Calculated properties

| formula | symmetry | system | method | remark | result | observed |
|---|---|---|---|---|---|---|
| SiO2 (silicon(IV) oxide) | Ibam, No. 72 | -2.4% uniaxial strain along [100] | DFT-HSE06 | - | calculated direct gap Eg,dir 7.863 eV | unstrained SiO2 (P42/mnm): optical gap = 8.75 eV (single crystal, 290 K, optical absorption threshold) |
| Cu2HgSnS4 | I-42m | +2% uniaxial strain along [110], other dimensions held | HISS | - | calculated direct gap Eg,dir 1.305 eV; strain-induced change in total energy 3.201 meV per atom; stress along the uniaxial loading direction (positive for tension) 2.411 GPa | unstrained Cu2HgSnS4 (I-42m): band gap = 0.83 eV (powder, UV/Vis/NIR diffuse reflectance) |
| KTlCl2 | R-3m, No. 166 | - | GLLB-SC | - | calculated direct gap Eg,dir 6.621 eV | - |
| CaC2-type barium dioxide | - | +4.5% shear strain between [001] and [110] | DSH | doubtful: differences from other cells or methods may come from unequal k-meshes, smearings or other settings | calculated direct gap Eg,dir 5.460 eV | - |